HSE06 predicts that TlGaO2 in Ima2, #46 has a volume of 15.9 Å³/atom.

HSE06 gives AuIn in Pnma, #62 (uniaxially strained by +3.6% along [100]) a volume of 21.4 Å³/atom.

GGA-PBEsol predicts that HfSiS in P4/nmm, #129 has a volume of 16.3 Å³/atom. In the lab, it shows a volume of 16.52 Å³/atom (diffraction).

r²SCAN gives LaLuAl2O6 in P-3m1 (at 10 GPa) a volume of 11.8 Å³/atom.

HSE06+D3 gives C18H16Cl2N4O2Te2 in P-1 a volume of 12.3 Å³/atom.

GFN1-xTB (tight binding) gives PtAg15 in P-6m2 a volume of 18.8 Å³/atom.

r²SCAN predicts that CsInBiH in P3m1, #156 (-1% biaxial strain parallel to (0001)) has a volume of 33.4 Å³/atom.

r²SCAN gives Sr4Hf3O10 in I4/mmm (-0.5% biaxial strain in the (110) plane) a volume of 14.3 Å³/atom.

GGA-PBEsol gives V6MoRu in P4/mmm a volume of 13.2 Å³/atom.

WC predicts that ScGa2AlN4 in Pmm2, #25 has a volume of 12.1 Å³/atom.

PET-OMAD-S (machine-learned potential) predicts that orthorhombic antiperovskite Sr3SiO has a volume of 24.9 Å³/atom. Experimentally, it has a volume of 25.54 Å³/atom (diffraction).

HSE06 gives SrY2Cl8 in P4/mmm, #123 a volume of 27.2 Å³/atom.

HSE06 gives KLi2IrH6 in P-3m1, #164 a volume of 13.4 Å³/atom.

r²SCAN predicts that Fe3Al2Sn in P-3m1, #164 (remark: doubtful) has a volume of 13.8 Å³/atom.

SevenNet-l3i5+D3(BJ) (machine-learned potential) predicts that Ca5B3O9F in Cm, #8 has a volume of 12.6 Å³/atom. Experiment gives Ca5B3O9F (Cm) a volume of 12.59 Å³/atom (diffraction).

MS-B86bl predicts that Ba2AuN in R3m, #160 has a volume of 28.7 Å³/atom.